First-principles data

Ti2Zn5Rh (space group I4/mmm) by LAK -> density of states within about 0.4 eV of the Fermi level 0.718 states/eV per atom
AlZn (space group P-6m2), Sn substituting for Al, 1/18 substitution by PET-OMat-S (machine-learned potential) -> substitution energy 0.81 eV
CaZn2AsSb (space group P3m1), (11-20) surface, 8.5 Å film by PW91 -> electron affinity 3.35 eV
CdAgZn2 (space group Fm-3m) by PBEsol (remark: doubtful) -> energy of mixing from AgZn and CdZn in the Pm-3m structure -7.725 meV/atom
MgNbO6Ta (space group P-421m), (100) face, film 7.1 angstroms in thickness by PBEsol -> surface energy 1.09 J/m²
AuCo3 (space group Pm-3m), (111) face, film 8.4 angstroms in thickness by PBEsol -> surface energy 1.81 J/m²
PdSSe (space group P21/c), (001) face, film 5.8 angstroms in thickness by PBEsol -> calculated smallest direct gap 0.791 eV; vs experimental value: bulk PdSSe (alloy, Pbca): band gap 0.65 eV
δ-H2Ti, (111) face, film 10.2 angstroms in thickness by r²SCAN (remark: doubtful: it includes the strain energy of another functional's geometry) -> surface energy 1.37 J/m²
Al2MgO4 (space group Imma) by r²SCAN -> calculated widest gap near the Fermi level 5.652 eV, calculated gap between filled and empty levels 5.652 eV
GeHf2O8Si (space group I-4m2) by PBE0@PBE -> calculated widest gap near the Fermi level 7.592 eV, calculated gap between filled and empty levels 7.592 eV
Sc2Ge2S5 (space group P-3m1), sheet, 2 layers by rev-vdW-DF2 -> ionization energy 6.19 eV
BaSrCa2Nb4O12 (space group I4mm) by SevenNet-l3i5 (machine-learned potential) (remark: doubtful: the cell and its end members may not have kept one structure) -> energy of mixing from BaCaNb2O6 and SrCaNb2O6 in the P4mm structure -0.042 meV/atom
Ge3Si (space group Imm2), (010) surface, 19.6 Å film, hydrogen-capped by r²SCAN -> distance between the film's outermost nuclei other than H 17.08 Å, shortest distance between two atoms other than H 2.371 Å
BN (space group P-6m2), atomically thin sheet, 4-layer stack by HSE06 -> calculated smallest direct gap 5.841 eV; vs experimental value: BN (hexagonal (layered), P63/mmc): smallest direct gap 6.42 eV (film, 300 K, photocurrent excitation spectroscopy)
FeB-type SiTi (space group Pnma), (001) face, film 12.4 angstroms in thickness by PBE -> work function 4.06 eV
Ga2In4SSe5, atomically thin sheet by PBE (remark: doubtful) -> electron affinity 4.19 eV
face-centered cubic Cu by PW91 -> density of states within about 0.2 eV of the Fermi level 0.303 states/eV per atom, mean Fermi velocity 10.98 10⁵ m/s
Re (space group P63/mmc), (0001) face, film 11.2 angstroms in thickness by PBE -> density of states within about 0.2 eV of the Fermi level 0.601 states/eV per atom
O8SiSn3 (space group C2/m), neutral Sn vacancy (site 2 of 2), 36-atom host supercell, chemical potentials taken from the elemental phases by r²SCAN (remark: doubtful: it includes the strain energy of another functional's geometry) -> formation energy 11.81 eV
AlGa2In3S4Te4 (space group Pm), neutral Ga-on-S antisite defect (site 2 of 4), 28-atom simulation cell by r²SCAN -> mean outward shift of the defect site's first shell of neighbours -0.026 Å, largest shift of a host atom 0.503 Å
zincblende AsGa, (110) face, film 6.1 angstroms in thickness by PBE -> ionization energy 5.02 eV; vs experimental value: ionisation energy 5.49 eV ((110) face, photothreshold)
layered hexagonal AlN (space group P63/mmc), (11-20) surface, 8.3 Å film by PET-MAD-S 1.6 (machine-learned potential) -> surface energy 2.27 J/m²
MgGeN2 (space group P3m1), In substituting for Ge, 1 in 9 by LDA (remark: doubtful: it includes the strain energy of another functional's geometry) -> substitution energy 1.22 eV
SSb6Se4Te4 (space group Cm) by r²SCAN+D3(BJ) -> lattice constant a 7.150 Å, lattice constant b 12.37 Å, lattice constant c 10.25 Å, density 5.984 g/cm³, mean distance to the nearest neighbour 2.859 Å, β of the conventional cell 103.5 °
Hf3N8Si3 (space group R-3m), C substituting for N (next to 1 Hf and 3 Si), 1/16 substitution by PBE (remark: doubtful: the moment doesn't fit the electron count, so bands are partly filled on this k-mesh) -> calculated widest gap near the Fermi level 1.068 eV, calculated gap between filled and empty levels 0.000 eV
CdMgTe2 (space group P3m1), (11-20) face, film 9.3 angstroms in thickness by PBE -> surface energy 0.22 J/m²
Ge3Sn (space group Pmn21), (100) face, slab thickness 8.4 Å, H-passivated by PBEsol (remark: doubtful: it includes the strain energy of another functional's geometry) -> surface energy relative to the bulk and H2 molecules 0.342 J/m²
MoSi2Ti (space group P-6m2) by PBEsol -> elastic Debye temperature 535.3 K
Al3GaN4 (space group P-43m), neutral Ga vacancy, 32-atom host supercell, chemical potentials taken from the elemental phases by PBE+rVV10L (remark: doubtful: it includes the strain energy of another functional's geometry) -> formation energy 7.23 eV
Al2LaO6Y (space group R32) by LDA (remark: doubtful: the cell and its end members may not have kept one structure) -> energy of mixing from LaAlO3 and YAlO3 in the R-3c structure 20.53 meV/atom
Fe2NiRu (space group P4/mmm) by PBE -> formation energy 0.14 eV per atom
AuCu3-type In3Y, (111) face, film 10.7 angstroms in thickness by LDA -> work function 3.96 eV